{"formula": "orthorhombic In₂PdSr", "sg": "Cmcm, no. 63", "xc": "optB86b-vdW", "average volume per atom [Å³ per atom]": 24.4}
{"formula": "rhombohedral CrF₆Rb", "sg": "R3̄, no. 148", "xc": "r2SCAN+U", "average volume per atom [Å³ per atom]": 14.9}
{"formula": "trigonal AsNOTh₂", "sg": "P3m1, no. 156", "xc": "r2SCAN meta-GGA", "average volume per atom [Å³ per atom]": 19.9}
{"formula": "alumotantite (AlO₄Ta)", "xc": "r2SCAN+rVV10", "average volume per atom [Å³ per atom]": 9.9, "expt.": "volume = 10.06 Å³/atom (diffraction)"}
{"formula": "monoclinic CuNaSe₂", "sg": "P2₁/c, no. 14", "xc": "r2SCAN+rVV10", "average volume per atom [Å³ per atom]": 20.9}
{"formula": "Ni3V2O8", "sg": "Cmce", "xc": "r2SCAN+U+rVV10", "average volume per atom [Å³ per atom]": 10.6, "expt.": "volume = 10.65 Å³/atom (diffraction)"}
{"formula": "MgZn2N2", "sg": "P-3m1", "xc": "optB86b-vdW", "average volume per atom [Å³ per atom]": 11.0}
{"formula": "tetragonal Ge₂O₇Sr₃", "sg": "I4/mmm, no. 139", "xc": "r2SCAN+rVV10", "average volume per atom [Å³ per atom]": 12.0}
{"formula": "monoclinic Ge₂S₆Si", "sg": "C2/c, no. 15", "xc": "r2SCAN+rVV10", "average volume per atom [Å³ per atom]": 23.1}
{"formula": "tetragonal Ba₅Dy₈O₂₁Zn₄", "sg": "I4/m, no. 87", "xc": "PBE0", "average volume per atom [Å³ per atom]": 14.2, "expt.": "volume = 14.36 Å³/atom (diffraction)"}
{"formula": "triclinic Hf₂N₂O", "sg": "P1, no. 1", "xc": "r2SCANh", "average volume per atom [Å³ per atom]": 12.7}
{"formula": "rhombohedral Al₃GePd₄", "sg": "R3, no. 146", "xc": "r2SCAN meta-GGA", "average volume per atom [Å³ per atom]": 14.6}
{"formula": "tetragonal Co₂Ge₂Sm", "sg": "I4/mmm, no. 139", "xc": "r2SCAN meta-GGA", "average volume per atom [Å³ per atom]": 16.3}
{"formula": "rhombohedral In₂Sc₂Se", "sg": "R3̄m, no. 166", "xc": "r2SCAN meta-GGA", "average volume per atom [Å³ per atom]": 24.0}
{"formula": "InAsTe3", "sg": "P21/m", "xc": "rev-vdW-DF2", "average volume per atom [Å³ per atom]": 30.0}
{"formula": "orthorhombic ordered Mg₀.₅Cd₀.₅Se", "sg": "Pna2₁, no. 33", "xc": "r2SCAN+rVV10", "average volume per atom [Å³ per atom]": 27.2}
{"formula": "β-Bi₂O₁₁Ti₄", "xc": "r2SCAN meta-GGA", "average volume per atom [Å³ per atom]": 12.2, "expt.": "volume = 12.24 Å³/atom (diffraction)"}
{"formula": "rhombohedral V₄C₃H", "sg": "R3̄m, no. 166", "xc": "r2SCAN meta-GGA", "average volume per atom [Å³ per atom]": 8.6}
{"formula": "B4 MgS", "xc": "GGA-PBEsol", "average volume per atom [Å³ per atom]": 22.6, "expt.": "MgS (Fm-3m): volume = 17.61 Å³/atom (diffraction)"}
{"formula": "orthorhombic Fe₆Ga₆Sc", "sg": "Immm, no. 71", "xc": "r2SCAN meta-GGA", "average volume per atom [Å³ per atom]": 13.8, "expt.": "volume = 13.99 Å³/atom (diffraction)"}
{"formula": "orthorhombic Dy₂S₅Zr", "sg": "Pnma, no. 62", "xc": "HSE06 hybrid DFT", "average volume per atom [Å³ per atom]": 20.1}
{"formula": "cubic Ca₃Ga₂Ge₃O₁₂", "sg": "Ia3̄d, no. 230", "xc": "r2SCANh", "average volume per atom [Å³ per atom]": 11.4, "expt.": "volume = 11.51 Å³/atom (300 K, diffraction)"}
{"formula": "KSb2Se4", "sg": "P-1", "xc": "r2SCAN+rVV10", "average volume per atom [Å³ per atom]": 29.1}
{"formula": "monoclinic Ba₃In₂P₄", "sg": "C2/c, no. 15", "xc": "HSE06 hybrid DFT", "average volume per atom [Å³ per atom]": 30.2}